{"formula": "KSO₄", "sg": "P1̄, No. 2", "experiment": "volume = 14.60 Å³/atom (diffraction)", "xc": "PBE0", "remark": "doubtful: it relaxed to a cell whose proportions differ from the given one's by over 8%", "volume [Å³/atom]": 16.3}
{"formula": "Ti2HgI4", "sg": "C2/m", "xc": "r2SCAN", "volume [Å³/atom]": 35.6}